## Sn3GeSi2 (#156), neutral oxygen in an interstitial position (O_i), periodic cell with 24 atoms
HSE06 results
calculated widest band gap in the vicinity of the Fermi level: 0.766 eV
calculated energy gap between occupied and unoccupied states: 0.766 eV

## trigonal lithium niobate, neutral niobium vacancy defect (VNb), periodic cell with 40 atoms
PBE results
calculated widest band gap in the vicinity of the Fermi level: 1.847 eV
calculated energy gap between occupied and unoccupied states: 0.000 eV
observed: undoped LiNbO3 (R3c): optical gap 3.78 eV (single crystal, indirect, non-reduced crystal, optical absorption)

## ZnIn2Se4 (I-4), neutral Zn vacancy, under -1% of biaxial strain in the (001) plane, 35-atom cell
HSE06 results
calculated widest band gap in the vicinity of the Fermi level: 1.350 eV
calculated energy gap between occupied and unoccupied states: 0.080 eV
maximum local spin moment: 0.230 μ_B
observed: undoped ZnIn2Se4 (defect chalcopyrite, I-4): band gap 1.82 eV (298 K)

## WSSe (#6), neutral selenium vacancy defect (VSe) (site 2 of 4), periodic cell with 24 atoms
r2SCAN+D3(BJ) results
calculated widest band gap in the vicinity of the Fermi level: 0.381 eV
calculated energy gap between occupied and unoccupied states: 0.381 eV
observed: WSSe (P3m1): optical gap 1.9 eV (film, 1 layer, 0 K, photoluminescence)

## ordered Mo0.5W0.5STe (#156), neutral tellurium vacancy defect (VTe) (next to 3 W), periodic cell with 24 atoms
r2SCANh results
calculated widest band gap in the vicinity of the Fermi level: 0.776 eV
calculated energy gap between occupied and unoccupied states: 0.776 eV

## ordered InGa0.5Al0.5O3 (#187), neutral native gallium interstitial (Ga_i), periodic cell with 30 atoms
PBEsol+D3(BJ) results
calculated widest band gap in the vicinity of the Fermi level: 0.868 eV
calculated energy gap between occupied and unoccupied states: 0.000 eV

## hexagonal cesium magnesium chloride (#194)
HSE03 results
calculated widest band gap in the vicinity of the Fermi level: 6.211 eV
calculated energy gap between occupied and unoccupied states: 6.211 eV
observed: band gap 8.5 eV

## Al2B4PN5 (#21), neutral oxygen in an interstitial position (O_i), periodic cell with 24 atoms
PBEsol+D3 results
calculated widest band gap in the vicinity of the Fermi level: 2.057 eV
calculated energy gap between occupied and unoccupied states: 2.057 eV

## Al2TeSe, sheet
HSE06@PBE results
calculated widest band gap in the vicinity of the Fermi level: 2.235 eV
calculated energy gap between occupied and unoccupied states: 2.235 eV

## CsY2CAs (#99)
PBEsol results
calculated widest band gap in the vicinity of the Fermi level: 0.298 eV
calculated energy gap between occupied and unoccupied states: 0.298 eV

## CdAl2Se4 (cadmium aluminum selenide) (#227), neutral native aluminum interstitial (Al_i), periodic cell with 28 atoms
PBEsol results
calculated widest band gap in the vicinity of the Fermi level: 0.424 eV
calculated energy gap between occupied and unoccupied states: 0.000 eV
observed: undoped CdAl2Se4 (I-4): band gap 3.07 eV (single crystal, 85 K, transmittance and reflectance)

## ordered Al0.75In0.25Sb (#215), substitutional germanium impurity at the antimony site (GeSb), x_Ge = 12.5%
vdW-DF-cx results
calculated widest band gap in the vicinity of the Fermi level: 0.808 eV
calculated energy gap between occupied and unoccupied states: 0.000 eV

## NbVO5 (#9), substitutional nitrogen impurity at the oxygen site (N_O) (site 5 of 5), x_N = 5%
PBE results
calculated widest band gap in the vicinity of the Fermi level: 0.874 eV
calculated energy gap between occupied and unoccupied states: 0.491 eV

## LaYAlGaO6 (#146), substitutional cadmium impurity at the aluminum site (CdAl), substitution level 1/4
PBE results
calculated widest band gap in the vicinity of the Fermi level: 3.737 eV
calculated energy gap between occupied and unoccupied states: 0.000 eV

## ordered Hf0.25Zr0.75O2 (#25), neutral oxygen vacancy defect (VO) (site 2 of 6), periodic cell with 24 atoms
HSE06@PBE results
calculated widest band gap in the vicinity of the Fermi level: 3.590 eV
calculated energy gap between occupied and unoccupied states: 1.966 eV

## ordered Mg0.75Zn0.25O (#123)
PBE results
calculated widest band gap in the vicinity of the Fermi level: 2.455 eV
calculated energy gap between occupied and unoccupied states: 2.455 eV